First-principles data

- AgYCaS₃ in P2₁/m: HISS calculated band gap 2.37 eV
- YTaO4 in I41md, (110) surface, 9.8 Å film: HSE calculated band gap 5.42 eV [experiment: YTaO4 (P2/c): optical gap = 5.1 eV (at an unstated temperature, from absorption and luminescence, on a powder)]